Calculated properties

compound  space group  system  functional  result  expt.
Fe4HfY  F-43m  AFM, alternating (001) planes  DFT-PBEsol  mass density 9.815 g cm⁻³; average distance from each atom to its closest neighbor 2.556 angstrom  -
B4AsSb3  P-4m2  -  DFT-PBE  mass density 5.811 g cm⁻³; average distance from each atom to its closest neighbor 2.225 angstrom; a 3.654 angstrom; unit-cell edge length c 10.35 angstrom; B-site bond length averaged over the 4 nearest neighbours 2.239 angstrom  -
NbCo2  Fd-3m  -  DFT-PBEsol  mass density 9.541 g cm⁻³; average distance from each atom to its closest neighbor 2.485 angstrom; a 6.645 angstrom; Nb-site bond length averaged over the 16 nearest neighbours 2.786 angstrom  a = 6.773 Å (C15, 298 K)
Ga4SbAs3  P-43m  -  DFT-PBEsol  mass density 5.385 g cm⁻³; average distance from each atom to its closest neighbor 2.489 angstrom; a 5.778 angstrom; Sb-site bond length averaged over the 4 nearest neighbours 2.585 angstrom  -
Pd4GeSi3  Pm  -  DFT (LDA)  mass density 8.289 g cm⁻³; average distance from each atom to its closest neighbor 2.420 angstrom; a 5.549 angstrom; lattice parameter b 3.470 angstrom; unit-cell edge length c 6.061 angstrom; angle between the a and c axes of the conventional cell 90.01 °  -
AlCl2  Pnna  -  DFT-PBEsol  mass density 1.948 g cm⁻³; average distance from each atom to its closest neighbor 2.275 angstrom; a 7.251 angstrom; lattice parameter b 9.550 angstrom; unit-cell edge length c 9.641 angstrom; average Al-site bond length (first coordination sphere) 2.852 angstrom  -
AlScLuYO6  R3  -  DFT-r2SCAN  mass density 5.969 g cm⁻³; average distance from each atom to its closest neighbor 2.018 angstrom; a 5.413 angstrom; unit-cell edge length c 14.20 angstrom; Y-site bond length averaged over the 6 nearest neighbours 2.270 angstrom  -
B1 LaS  -  -  DFT-PBEsol  mass density 5.808 g cm⁻³; average distance from each atom to its closest neighbor 2.902 angstrom; a 5.804 angstrom; S-site bond length averaged over the 6 nearest neighbours 2.902 angstrom  density 5.61 g/cm³ (x-ray), a = 5.854 Å